LDA gives SnCa2Se2S (space group Imm2) (+0.75% isotropic strain within the (001) plane) an energy relative to the unstrained structure of 0.992 meV/atom and an avg. in-plane stress (+ = tension) of 0.861 GPa.
PBEsol+SOC gives AgMgLiTe2 (space group I-4m2) a computed Eg^dir of 0.798 eV.
Experimentally, Cd0.25Zn0.75O (alloy, P63mc) has a band gap of 2.46 eV (film, near-band-edge luminescence). optB86b-vdW gives ordered Cd0.25Zn0.75O (space group P-4m2) (uniaxial strain ε = +0.5% along [001]) a computed Eg^dir of 0.247 eV.
PBEsol+DMFT predicts that MnIn2 (space group P4/mmm) has a largest persistent d-electron local moment in the paramagnet of 3.112 μ_B and a maximum short-time (τ = 0) d-shell moment of 3.356 μ_B.
HSE predicts that WNbMo4 (space group P-3m1) has a cell volume per atom of 16 A^3/atom.
PET-OMat-S (machine-learned potential) gives YCsTe2 (space group P-3m1) a lowest optical-branch frequency at the BZ center (negative for an imaginary mode) of 42.85 cm⁻¹, a mean phonon thermal conductivity κph at a temperature of 300 K of 1.423 W/(m K), a κL perpendicular to c at 300 K of 1.652 W/(m K), a c-axis lattice thermal conductivity at 300 K of 0.964 W/(m K) and an isotopically pure lattice thermal conductivity κ_pure at 300 K, averaged over x, y and z of 1.427 W/(m K).
GGA-PBEsol gives Pt2TiO6 (space group P-31m) (remark: doubtful) an average electronic part of the relative permittivity of 12.11, a mean phonon thermal conductivity κph at a temperature of 300 K of 33.12 W/(m K), a κL perpendicular to c at 300 K of 38.80 W/(m K), a c-axis lattice thermal conductivity at 300 K of 21.77 W/(m K), an isotopically pure lattice thermal conductivity κ_pure at 300 K, averaged over x, y and z of 33.64 W/(m K) and a n∞ (orientational average) of 3.481.
rVV10 gives TiNBr (space group R-3m) (uniaxial strain ε = -2% along [11-20]) a computed band gap of 0.5 eV.
r²SCAN+rVV10 predicts that AlAgZr2 (space group P4/mmm) has an E_form of -0.3 eV atom⁻¹.
rev-vdW-DF2 predicts that AgIrCu2 (space group Pmmm) has an E_form of 0.2 eV atom⁻¹.
r²SCAN gives Cd4STeSe2 (space group Pc) a harmonic average of the effective mass of holes over crystal directions of 0.301 mₑ, a highest phonon frequency at q = 0 for the cell used in the calculation of 261.9 cm⁻¹ and an enthalpy of mixing ΔH_mix from the Pmn21 end members Cd4SSe3 and Cd4STe3 of 5.327 meV/atom.
HSE gives MnV2 (space group I4/mmm) ((110) plane strained biaxially by -1.5%, remaining dimensions unchanged) a computed band gap of 0.0 eV.
PET-MAD-S 1.6 (machine-learned potential) predicts that VZrHf2N4 (space group P-6m2) has a cell volume per atom of 11 A^3/atom.
As measured, unstrained Ga2O3 (beta (monoclinic), C2/m) has a band gap of 4.7 eV (XPS O 1s energy loss). r²SCAN predicts that Ga2O3 (space group R3m) ((0001) plane strained biaxially by -1.5%, remaining dimensions unchanged) has a computed band gap of 2.9 eV.
GGA-PBEsol predicts that Al4Ti2Y (space group I4/mmm) has a density of electronic states g(E) within roughly 0.2 eV on either side of the Fermi level of 1.029 states/eV per atom, a Hill-averaged shear modulus GH of 64.68 GPa, a Hill Young's modulus EH of 159.7 GPa, a stiffness matrix element C11 of 171.6 GPa, a stiffness matrix element C12 of 79.92 GPa and a stiffness matrix element C13 of 63.30 GPa.
HSE predicts that Ge6STe5 (space group C2/m) (remark: doubtful) has a harmonic average of the effective mass of holes over crystal directions of 0.027 mₑ.
r²SCAN+SOC gives Rh2ZnIn (space group P4/mmm) a cell volume per atom of 15 A^3/atom.
r²SCAN predicts that V2CSb (space group P63/mmc) has a cell volume per atom of 14 A^3/atom.
HSE gives Mg3Te2S (space group Cc) ((001) plane strained biaxially by +1.5%, remaining dimensions unchanged) a computed band gap of 3.0 eV.
LDA gives Rh3V (space group Pm-3m) (uniaxial strain ε = +1.2% along [001]) (remark: without LO-TO splitting) a highest optical phonon frequency at Γ of 238 cm⁻¹.
LDA predicts that CuTiY (space group P4/nmm) (cell parameters taken from YScCu) has a density of electronic states g(E) within roughly 0.2 eV on either side of the Fermi level of 1.176 states/eV per atom and a highest spin moment of any atom of 0.000 μ_B.
r²SCAN+D3(BJ) gives Ti2S4Br3Cl (space group P1) a lowest optical-branch frequency at the BZ center (negative for an imaginary mode) of 78.42 cm⁻¹.
r²SCAN gives InZr3 (space group Pm-3n) an E_form of -0.3 eV atom⁻¹.
GGA-PBEsol gives ZnHg2PbS4 (space group I-42m) a cell volume per atom of 25 A^3/atom.
GGA-PBEsol predicts that cubic ZrMnF6 (space group Fm-3m) has a magnetization M of 0.6 μ_B/atom.
SevenNet-l3i5 (machine-learned potential) gives FeNiP (space group P-62m) (+1.8% shear strain between [11-20] and [0001]) (remark: without LO-TO splitting) a highest optical phonon frequency at Γ of 413 cm⁻¹.
PET-MAD-S 1.6 (machine-learned potential) gives ordered CaTe0.2Se0.8 (space group Immm) (pressure: 1.5 GPa) a cell volume per atom of 27 A^3/atom.
HSE06+D3(BJ) gives Zn3InAlS6 (space group R3m) a cell volume per atom of 20 A^3/atom.
PBE0 predicts that LaInSe2 (space group P21) has a lowest optical-branch frequency at the BZ center (negative for an imaginary mode) of 24.23 cm⁻¹.
MACE-MPA-0 (machine-learned potential) gives Hf3Ca2O8 (space group C2/m) a lowest optical-branch frequency at the BZ center (negative for an imaginary mode) of 90.31 cm⁻¹.
LDA predicts that trigonal Se (space group P3121) (+1.5% isotropic strain within the (0001) plane) (remark: doubtful: it relaxed to a cell whose proportions differ from the given one's by over 8%) has an energy relative to the unstrained structure of 0.769 meV/atom and an avg. in-plane stress (+ = tension) of 0.607 GPa.
rev-vdW-DF2 gives GeSiC2 (space group P-6m2) (at 3 GPa) a lowest optical-branch frequency at the BZ center (negative for an imaginary mode) of 56.54 cm⁻¹, a mean phonon thermal conductivity κph at a temperature of 300 K of 40.46 W/(m K), a κL perpendicular to c at 300 K of 58.82 W/(m K), a c-axis lattice thermal conductivity at 300 K of 3.734 W/(m K) and an isotopically pure lattice thermal conductivity κ_pure at 300 K, averaged over x, y and z of 42.59 W/(m K).